Simulation summary

Calculations on Tl on Pb's site in Pb5Zr2Ti3O15 in Pmm2 with the study of a defect (r2SCAN, against HSE06's band edges, with one trapped carrier's self-interaction removed) yield a peak position of the acceptor luminescence band of 1.96 eV and a ΔH_f of the defect at E_F = E_VBM + E_g/2 in its most favorable growth limit of -0.26 eV.
With r2SCAN, we obtain for the (10-12) surface of PdReN2 in P63/mmc, No. 194 a vacuum work function of 5.16 eV.
With r2SCAN, we obtain for a neutral Hf vacancy in Lu2Hf2O7 in C2/m (Hf-rich) a defect formation energy of 14.44 eV.
With HSE06, we obtain for Zr2GeAsS4 in P-3m1 (no spin) a calculated E_gap of 0.72 eV.
With r2SCAN, we obtain for Ca3PI3 in I4132, No. 214 a shear modulus G of 17 GPa and a tensile modulus of 42 GPa.
With HSE06, we obtain for Hf2O2SeS in P4mm, No. 99 a calculated E_gap of 1.80 eV.
Calculations on Sc4Ir5Ga in P4/mmm, No. 123 with r2SCAN yield an E_form of -0.99 eV per atom.
With a hydrogen-like model (on r2SCAN's band mass), we obtain for the Na_{Zn} defect in LiZn2InTe4 in I-4, No. 82 (remark: a hydrogen-like estimate) an acceptor ionization energy ΔE_A from the valence band edge of 0.08 eV and a deepest defect energy level (above the VBM or below the CBM, whichever is closer) of 0.08 eV.
With r2SCAN, we obtain for Mn2TaGa in Fm-3m, No. 225 a maximum atomic magnetic moment μ_max of 3.15 Bohr magnetons, a magnetization of 1.01 T, a Fermi-level spin polarization magnitude of 5 % and a min(E_non-FM) − E_FM of 94 meV per magnetic atom.
With r2SCAN, we obtain for ordered CuIn0.5Al0.5O2 in P2/c, No. 13 a volume per atom of 11.7 Å3/atom.
Calculations on InNb2S4 in R-3m, No. 166 with r2SCAN+rVV10 yield a mass density of 5.11 g/cm3, an energy above the convex hull of competing phases of 47 meV per atom, a cohesive energy E_c of 5.20 eV per atom and a D(E_F) of 0.48 per eV per atom.
Calculations on Pt3Rh6Se16 in P2/m, No. 10 (compare: mixture) with RPBE yield a DFT-RPBE band gap energy E_g of 0.00 eV.
Calculations on Ba2Sr3Sb3 in P63/mcm with HSE06 yield a calculated E_gap of 0.00 eV.
With QSGW with the vertex, we obtain for zinc-blende CdTe in F-43m, No. 216 a vertex-corrected QSGW band gap of 1.88 eV and a vertex-corrected QSGW direct band gap of 1.88 eV. Experiment gives CdTe (F-43m) a band gap of 1.51 eV (single crystal, 300 K, optical absorption) and a band gap of 1.49 eV (300 K).
With HSE06+D3, we obtain for Cs2MgGeS4 in P42/nnm, No. 134 a calculated minimum direct band gap of 2.77 eV, a calculated SOC-corrected band gap of 2.60 eV, a mass density of 3.92 g/cm3 and an energy above the convex hull of competing phases of 92 meV per atom.
With r2SCAN+D4, we obtain for Bi2O3 in P-1, No. 2 a shear modulus G of 24 GPa and a tensile modulus of 60 GPa. Experiment gives Bi2O3 (β (tetragonal)) a Young's modulus of 90 GPa (490 nm film on fused quartz, (021) oriented, nanoindentation).